compound, symmetry, case, theory, remark, result, expt.
Ca2SSb2Sr2, I4/mmm, +2.25% shear strain between [001] and [110], HSE06, -, calculated min. direct gap 1.706 eV; harmonic average of the effective mass of holes over crystal directions 0.355 m₀; strain energy per atom 1.024 meV atom⁻¹; shear stress 0.440 GPa, -
HfS5TeZr2, P1, "+2% biaxial strain in the (001) plane, other dimensions held", HSE06+D3, -, calculated min. direct gap 1.985 eV; harmonic average of the effective mass of holes over crystal directions 0.498 m₀; strain energy per atom 8.302 meV atom⁻¹; mean in-plane stress σ∥ (positive = tensile) 2.664 GPa, -
SSe2TeW2, P3m1, -0.8% biaxial strain in the (0001) plane, evGW0@r2SCAN, -, calculated min. direct gap 1.582 eV, -
C6H2B2Cl2O4, P-1, at 4 GPa, HSE06+D3, -, calculated min. direct gap 4.410 eV, -
Cs2I6Po, Fm-3m, +1.5% biaxial strain in the (110) plane, HSE06, -, calculated min. direct gap 2.560 eV, -
Ga4GeO4, Cmc21, on the lattice of Al4GeO4, HSE06, -, calculated min. direct gap 3.344 eV, -
Cd2N3Ta, C2/m, +1.6% uniaxial strain along [100], mBJ, -, calculated min. direct gap 2.209 eV, -
AlGaO8Ta2, Cm, -, HSE06, -, calculated min. direct gap 6.101 eV, -
I2La2Pb, R-3m, -0.5% biaxial strain in the (001) plane, rev-vdW-DF2, -, calculated min. direct gap 0.375 eV, -
C12H14Cl2P2O8, P-1, -, DD-r2SCANH, -, calculated min. direct gap 5.888 eV, -
Mg6S7Se2TeZn4, Pm, -, r2SCAN, -, calculated min. direct gap 1.461 eV, -
stannite Cu2SiTe4Zn, I-42m, -1.5% uniaxial strain along [110], PBEsol, doubtful: the gap is so narrow that the bands may be crossed or inverted, calculated min. direct gap 0.204 eV, "unstrained Cu2SiTe4Zn (stannite, I-42m): band gap 1.47 eV (300 K, direct)"
C8H26Al2N4, P-1, -, revM06, -, calculated min. direct gap 6.786 eV, -
1T-HfSe2, P-3m1, +3% uniaxial strain along [0001], HSE06+D3, -, calculated min. direct gap 2.242 eV; harmonic average of the effective mass of holes over crystal directions 0.266 m₀; strain energy per atom 1.170 meV atom⁻¹; uniaxial stress σ (positive in tension) 0.542 GPa, "unstrained HfSe2 (1T, P-3m1): smallest direct gap 2.02 eV (reflectivity)"
AlLaSeTe, Pm, -1.5% uniaxial strain along [010], PBEsol, -, calculated min. direct gap 0.600 eV, -
CI4 (tetraiodomethane), I-42m, -1.6% uniaxial strain along [110], r2SCAN+D3(BJ), -, calculated min. direct gap 1.160 eV, -